Calculated properties

## Zn3V2O8 (Cmce)
r2SCAN results
mean linear thermal expansion coefficient at 300 K within the full quasi-harmonic approximation (r2SCAN): 11.2 ×10⁻⁶ K⁻¹
absolute ratio of negative- to positive-Grüneisen mode contributions to thermal expansion at 300 K, calculated with r²SCAN: 0.0 %
abs(mean α<sub>L</sub> − 17 × 10⁻⁶/K) at 300 K (r²SCAN): 6.5 ×10⁻⁶ K⁻¹
experiment: linear thermal expansion coefficient 18.1 10⁻⁶/K (298 to 873 K, mean coefficient)

## Li<sub>4</sub>TiGeO<sub>6</sub> (Cm, #8)
r2SCAN results
mean linear thermal expansion coefficient at 300 K within the full quasi-harmonic approximation (r2SCAN): 14.8 ×10⁻⁶ K⁻¹
absolute ratio of negative- to positive-Grüneisen mode contributions to thermal expansion at 300 K, calculated with r²SCAN: 0.0 %

## Pa<sub>2</sub>MoOs<sub>3</sub>Al<sub>8</sub> (Cmcm, #63)
r2SCAN results
mean linear thermal expansion coefficient at 300 K within the full quasi-harmonic approximation (r2SCAN): 7.5 ×10⁻⁶ K⁻¹
absolute ratio of negative- to positive-Grüneisen mode contributions to thermal expansion at 300 K, calculated with r²SCAN: 0.0 %

## Mg<sub>3</sub>Ni<sub>2</sub>AuH<sub>3</sub> (Pmmm, #47)
r2SCAN, fully quasi-harmonic results
mean linear thermal expansion coefficient at 300 K within the full quasi-harmonic approximation (r2SCAN): 22.3 ×10⁻⁶ K⁻¹

## antifluorite magnesium methanide
r2SCAN, fully quasi-harmonic results
mean linear thermal expansion coefficient at 300 K within the full quasi-harmonic approximation (r2SCAN): 14.8 ×10⁻⁶ K⁻¹

## MgTi<sub>2</sub>CN<sub>2</sub> (P-3m1, #164)
r2SCAN results
mean linear thermal expansion coefficient at 300 K within the full quasi-harmonic approximation (r2SCAN): 9.4 ×10⁻⁶ K⁻¹
degree of cancellation of the positive CTE contribution by negative thermal expansion (NTE) modes at T = 300 K, calculated with r2SCAN: 0.0 %

## TmNiSn (Pnma, #62)
r2SCAN results
mean linear thermal expansion coefficient at 300 K within the full quasi-harmonic approximation (r2SCAN): 13.0 ×10⁻⁶ K⁻¹
absolute ratio of negative- to positive-Grüneisen mode contributions to thermal expansion at 300 K, calculated with r²SCAN: 0.0 %

## AlGe3Si6 (I-4m2)
r2SCAN, fully quasi-harmonic results
mean linear thermal expansion coefficient at 300 K within the full quasi-harmonic approximation (r2SCAN): 3.4 ×10⁻⁶ K⁻¹

## half-Heusler YNiSb
r2SCAN results
mean linear thermal expansion coefficient at 300 K within the full quasi-harmonic approximation (r2SCAN): 11.8 ×10⁻⁶ K⁻¹
degree of cancellation of the positive CTE contribution by negative thermal expansion (NTE) modes at T = 300 K, calculated with r2SCAN: 0.0 %

## Sr2FeSi2O7 (P-421m)
r2SCAN results
mean linear thermal expansion coefficient at 300 K within the full quasi-harmonic approximation (r2SCAN): 8.8 ×10⁻⁶ K⁻¹
absolute ratio of negative- to positive-Grüneisen mode contributions to thermal expansion at 300 K, calculated with r²SCAN: 4 %

## Cu<sub>6</sub>P<sub>2</sub>S (I4/mmm, #139)
r2SCAN results
mean linear thermal expansion coefficient at 300 K within the full quasi-harmonic approximation (r2SCAN): 26.1 ×10⁻⁶ K⁻¹
degree of cancellation of the positive CTE contribution by negative thermal expansion (NTE) modes at T = 300 K, calculated with r2SCAN: 0.0 %

## half-Heusler ZrCoSb
r2SCAN, fully quasi-harmonic results
mean linear thermal expansion coefficient at 300 K within the full quasi-harmonic approximation (r2SCAN): 8.0 ×10⁻⁶ K⁻¹
experiment: linear thermal expansion coefficient 8.8 10⁻⁶/K (polycrystal, 96% dense, 300 to 1073 K, push-rod dilatometer)

## TiVRe<sub>2</sub> (Fm-3m, #225)
r2SCAN, fully quasi-harmonic results
mean linear thermal expansion coefficient at 300 K within the full quasi-harmonic approximation (r2SCAN): 5.5 ×10⁻⁶ K⁻¹

## Na<sub>2</sub>AgP (Cmcm, #63)
r2SCAN, fully quasi-harmonic results
mean linear thermal expansion coefficient at 300 K within the full quasi-harmonic approximation (r2SCAN): 31.5 ×10⁻⁶ K⁻¹

## Sr2ZnSi2O7 (P-421m)
r2SCAN results
mean linear thermal expansion coefficient at 300 K within the full quasi-harmonic approximation (r2SCAN): 9.2 ×10⁻⁶ K⁻¹
absolute ratio of negative- to positive-Grüneisen mode contributions to thermal expansion at 300 K, calculated with r²SCAN: 0.0 %

## Ni<sub>2</sub>Si<sub>3</sub>P<sub>5</sub> (Imm2, #44)
r2SCAN results
mean linear thermal expansion coefficient at 300 K within the full quasi-harmonic approximation (r2SCAN): 4.8 ×10⁻⁶ K⁻¹
absolute ratio of negative- to positive-Grüneisen mode contributions to thermal expansion at 300 K, calculated with r²SCAN: 23 %